First-principles data

With r2SCAN+rVV10, we obtain for Sc3Te4 in R3m a theoretical VBM–CBM gap of 0.00 eV.

With optB86b-vdW, we obtain for Ba8CuZnGa2N8 in P-1 a theoretical VBM–CBM gap of 0.00 eV.

Calculations on BaOsIrB2 in Fdd2 with DFT-HSE06 yield a theoretical VBM–CBM gap of 0.00 eV.

With DFT-HSE06, we obtain for SnGe4Si2 in P-1 a theoretical VBM–CBM gap of 0.88 eV.

Calculations on BaLa2Au2ZnSb4 in I-42d with DFT-HSE06 yield a theoretical VBM–CBM gap of 0.19 eV.

With DFT-HSE06, we obtain for LiTiPtGa in I-4m2 a theoretical VBM–CBM gap of 0.00 eV.

Calculations on Y2W3O12 in Pba2 with r2SCAN0 yield a theoretical VBM–CBM gap of 6.97 eV.

Calculations on PdSeS in P212121 with DFT-HSE06 yield a theoretical VBM–CBM gap of 0.52 eV. In the lab, PdSeS (alloy, Pbca) shows a band gap of 0.65 eV.

Calculations on ordered W0.25Mo0.75Se2 in P-6m2 with DFT-HSE06 yield a theoretical VBM–CBM gap of 1.38 eV.

With DFT-HSE06, we obtain for K2NaAgAl4S8 in P21/c a theoretical VBM–CBM gap of 3.82 eV.

Calculations on CdZnSnTe4 in I-4 with DFT-r2SCAN yield a theoretical VBM–CBM gap of 0.96 eV.

With DFT-r2SCAN, we obtain for LaCuZnP2 in P2/m a theoretical VBM–CBM gap of 0.06 eV.

With DFT-HSE06, we obtain for Cu2SiSe2S in Cmc21 a theoretical VBM–CBM gap of 1.89 eV.

Calculations on ScZr4C4O in I4/m with DFT-r2SCAN yield a theoretical VBM–CBM gap of 0.00 eV.

With r2SCANh, we obtain for ordered Sn0.25Ge0.75S in R3 a theoretical VBM–CBM gap of 2.28 eV. When Sn0.25Ge0.75S (Pnma) is measured, the band gap is 1.4 eV (nanostructure, diffuse reflectance).

With HSE06+D3, we obtain for PbSb3OSe3SF in C2/m a theoretical VBM–CBM gap of 1.38 eV.

With DFT-r2SCAN, we obtain for Cs2HgCd3Te5 in P-1 a theoretical VBM–CBM gap of 2.12 eV.

With DFT-HSE06, we obtain for Tl3TmF6 in P21/c (remark: 4f levels left out) a theoretical VBM–CBM gap of 4.93 eV.

With DFT-HSE06, we obtain for BaAg2Te2 in Pnma a theoretical VBM–CBM gap of 1.47 eV.

With DFT-HSE06, we obtain for AlF3 in Fd-3m a theoretical VBM–CBM gap of 10.37 eV. Experiment gives AlF3 (R-3c) a band gap of 11.0 eV (approximate value).

Calculations on YBe2(BO3)2(OH)·H2O in P1 with HSE06 with spin-orbit coupling yield a theoretical VBM–CBM gap of 7.51 eV.

Calculations on half-Heusler TiNiGe in F-43m with DFT-HSE06 yield a theoretical VBM–CBM gap of 0.85 eV.

Calculations on Cd2SnGe3Te4Se2 in R3m with r2SCANh yield a theoretical VBM–CBM gap of 1.23 eV.

Calculations on NaAlSn5 in Cmc21 with DFT-HSE06 yield a theoretical VBM–CBM gap of 0.00 eV.